First-principles data

| formula | symmetry | system | measured | method | V/N [Å3/atom] |
|---|---|---|---|---|---|
| Al₈SiO₁₄ | Pmc2₁, #26 | - | - | r²SCAN | 11.3 |
| YCu4Al2 | Cmmm | - | - | r²SCAN | 15.7 |
| MoNa₃O₄ | Pmn2₁, #31 | - | - | r2SCAN+U+rVV10 | 14.0 |
| FeMgCsF₆ | Imma, #74 | - | - | r2SCAN+U | 15.4 |
| Ag₂SiTe₃ | Imm2, #44 | - | - | r2SCAN+rVV10 | 29.9 |
| NiPr₃Si₃ | Imm2, #44 | - | - | r²SCAN | 22.8 |
| monoclinic NbTe₂ | - | - | volume = 26.20 Å³/atom (diffraction) | rev-vdW-DF2 | 26.2 |
| cubic Laves phase Rh₂Y | - | - | volume = 17.29 Å³/atom (diffraction) | r²SCAN | 17.6 |
| GaCd₂CuSe₄ | I4̄2m, #121 | - | - | r²SCAN | 25.2 |
| Cr3S4-type Co₃Se₄ | - | NSP calculation | Co3Se4 (C2/m): volume = 16.40 Å³/atom (diffraction) | r2SCAN+rVV10 | 15.8 |
| SrAlSiH | P3m1 | - | - | r²SCAN | 19.1 |
| chalcopyrite GaCuSe₂ | I4̄2d, #122 | - | volume = 21.76 Å³/atom (293 K, diffraction) | r2SCAN+rVV10 | 21.5 |